{"compound": "rhombohedral Ba4HfO6", "space_group": "R-3c, #167", "method": "HSE", "computed bandgap energy [eV]": 4.5}
{"compound": "HfZrC", "space_group": "C2/m", "method": "r²SCAN", "computed bandgap energy [eV]": 0.0}
{"compound": "LiGeF3", "space_group": "R3m", "method": "r2SCAN+rVV10", "computed bandgap energy [eV]": 5.0}
{"compound": "monoclinic rubidium dichromate (Rb2Cr2O7)", "space_group": "C2/c, #15", "method": "r²SCAN", "computed bandgap energy [eV]": 3.1}
{"compound": "Y3Ga5O12 garnet", "system": "start: HSE06", "method": "G0W0 from HSE06 with spin-orbit coupling", "computed bandgap energy [eV]": 6.5, "lab value": "band gap = 6.6 eV (garnet, 298 K)"}
{"compound": "tetragonal MgZnS2", "space_group": "P-4m2, #115", "method": "HSEsol", "computed bandgap energy [eV]": 3.7}
{"compound": "Nd2EuS4", "space_group": "I-42d", "method": "HSE", "remark": "4f levels left out", "computed bandgap energy [eV]": 1.6}
{"compound": "tetragonal Fe3Pt4Ag", "space_group": "P4/mmm, #123", "method": "r²SCAN", "computed bandgap energy [eV]": 0.0}
{"compound": "BeO", "space_group": "F-43m", "method": "DD-r2SCANH", "computed bandgap energy [eV]": 10.8, "lab value": "BeO (wurtzite, P63mc): band gap = 10.6 eV"}
{"compound": "rhombohedral Zn3In2O6", "space_group": "R3m, #160", "method": "HSE", "computed bandgap energy [eV]": 2.2, "lab value": "Zn3In2O6 (lamellar, wurtzite-type ZnO slabs interspersed with InO3 lamella, R-3m): band gap = 2.6 eV"}
{"compound": "Ca2Nb2O7", "space_group": "Fd-3m", "method": "HSE", "computed bandgap energy [eV]": 3.0, "lab value": "Ca2Nb2O7 (phase not stated): band gap = 4.3 eV (powder)"}
{"compound": "chalcopyrite magnesium silicon arsenide", "method": "HSE", "computed bandgap energy [eV]": 1.8, "lab value": "optical gap = 1.83 eV (at an unstated temperature)"}